In the lab, Ag (Fm-3m) at ambient pressure shows a volume of 17.06 Å³/atom (diffraction). We ran DFT-PBE on fcc metallic silver (external pressure of 2.5 GPa) and found that its mean atomic volume is 17.4 A^3/atom. When lithium scandium oxide (I4<sub>1</sub>/amd, #141) is calculated with SevenNet-0+D3(BJ) (machine-learned potential), the mean atomic volume is 10.0 A^3/atom. When TiNiAl2 (Pmc21) (+1% biaxial strain in the (100) plane) is calculated with PET-MAD-S 1.6 (machine-learned potential), the mean atomic volume is 14.4 A^3/atom. We ran MACE-MPA-0 (machine-learned potential) on MgCdSn<sub>2</sub>S<sub>4</sub> (Amm2, #38) and found that its mean atomic volume is 29.5 A^3/atom. As measured, unstrained V3Ge (Pm-3n) has a volume of 13.65 Å³/atom (diffraction). When A15 V3Ge (Pm-3n) (+1% uniaxial strain along [111]) is calculated with DFT-r2SCAN, the mean atomic volume is 13.3 A^3/atom. When Cd2SSe (P3m1) (-3% biaxial strain in the (0001) plane) is calculated with MACE-MPA-0 (machine-learned potential), the mean atomic volume is 27.2 A^3/atom. When In2Ga (P-62m) is calculated with SevenNet-l3i5 (machine-learned potential), the mean atomic volume is 25.0 A^3/atom. When Co (Fm-3m) is measured, the volume is 11.13 Å³/atom (diffraction). We ran DFT (LDA) on fcc cobalt metal (remark: doubtful) and found that its mean atomic volume is 9.6 A^3/atom. We ran MACE-MPA-0 (machine-learned potential) on Mn2FePtNi4 (Pmm2) (+3% biaxial strain in the (010) plane) and found that its mean atomic volume is 12.6 A^3/atom. We ran PBE+D3(BJ) on Mo<sub>4</sub>S<sub>3</sub>Se<sub>3</sub>Te<sub>2</sub> (P3m1, #156) ((0001) in-plane biaxial strain of +0.8%) and found that its mean atomic volume is 20.0 A^3/atom. When Zn2SnSiO6 (R3) is calculated with rigid-ion Morse (force field), the mean atomic volume is 10.1 A^3/atom. When Cu<sub>5</sub>CdO<sub>6</sub> (Cm, #8) is calculated with MACE-MPA-0 (machine-learned potential), the mean atomic volume is 12.4 A^3/atom. When MnBi<sub>2</sub>S<sub>4</sub> (R-3m, #166) is calculated with vdW-DF2, the mean atomic volume is 26.1 A^3/atom. When AgInPCl (P3m1, #156) ((10-10) in-plane biaxial strain of +4.5%) is calculated with DFT-PBEsol, the mean atomic volume is 26.9 A^3/atom. When RuSi<sub>2</sub> (Fm-3m, #225) is calculated with optB88-vdW, the mean atomic volume is 15.5 A^3/atom. We ran MACE-MPA-0 (machine-learned potential) on GdCo2GeSi (I4mm) and found that its mean atomic volume is 15.6 A^3/atom. We ran DFT-PBEsol on Sr3Mn2O8 (R-3m) and found that its mean atomic volume is 13.5 A^3/atom. In experiments on CsGeI3 (R3m), the volume is 42.79 Å³/atom (293 K, diffraction). When caesium germanium iodide (P4/mbm, #127) is calculated with DFT-PBEsol (remark: doubtful: differences from other cells or methods may come from unequal k-meshes, smearings or other settings), the mean atomic volume is 40.2 A^3/atom. When magnesium tin nitride (I-42d, #122) is calculated with DFT-PBEsol, the mean atomic volume is 14.3 A^3/atom. When NiAuMg2 (P4/mmm) (+0.5% biaxial strain in the (110) plane) is calculated with DFT-PBE, the mean atomic volume is 16.2 A^3/atom. When LaYAl2O6 (R32) is calculated with SevenNet-l3i5 (machine-learned potential), the mean atomic volume is 10.8 A^3/atom. When ZrCu (Pm-3m) (+1.5% biaxial strain in the (001) plane) is calculated with DFT-r2SCAN, the mean atomic volume is 17.3 A^3/atom. When Hf<sub>2</sub>SiN<sub>4</sub> (Cc, #9) is calculated with PET-OMat-S (machine-learned potential), the mean atomic volume is 11.8 A^3/atom. When Ta5Ge3 (I4/mcm) is calculated with DFT-PBEsol, the mean atomic volume is 16.4 A^3/atom. When NbWS<sub>2</sub>Se<sub>2</sub> (P-6m2, #187) (external pressure of 2 GPa) is calculated with GFN1-xTB (tight binding), the mean atomic volume is 16.7 A^3/atom. We ran PET-OMAD-S (machine-learned potential) on Ge<sub>3</sub>SiO<sub>8</sub> (P2/m, #10) ((010) in-plane biaxial strain of +0.8%) and found that its mean atomic volume is 9.1 A^3/atom. When Hf<sub>3</sub>ZrSe<sub>6</sub>Te<sub>2</sub> (Pm, #6) is calculated with PBE+D3(BJ), the mean atomic volume is 25.6 A^3/atom. When Ga<sub>2</sub>Al<sub>3</sub>As<sub>4</sub>Sb (R3m, #160) is calculated with PBE+D3(BJ), the mean atomic volume is 24.2 A^3/atom. When ScB2N3 (Cm) (+1% biaxial strain in the (001) plane) is calculated with DFT-PBE, the mean atomic volume is 8.9 A^3/atom. We ran DFT-r2SCAN on CoNiAl<sub>2</sub> (P2<sub>1</sub>, #4) and found that its mean atomic volume is 11.9 A^3/atom. We ran DFT-PBEsol on PdPtGeSi (Pm, #6) (external pressure of 2.5 GPa) and found that its mean atomic volume is 15.1 A^3/atom. When Hf<sub>2</sub>SnO<sub>6</sub> (P-3m1, #164) is calculated with DFT-r2SCAN, the mean atomic volume is 10.7 A^3/atom.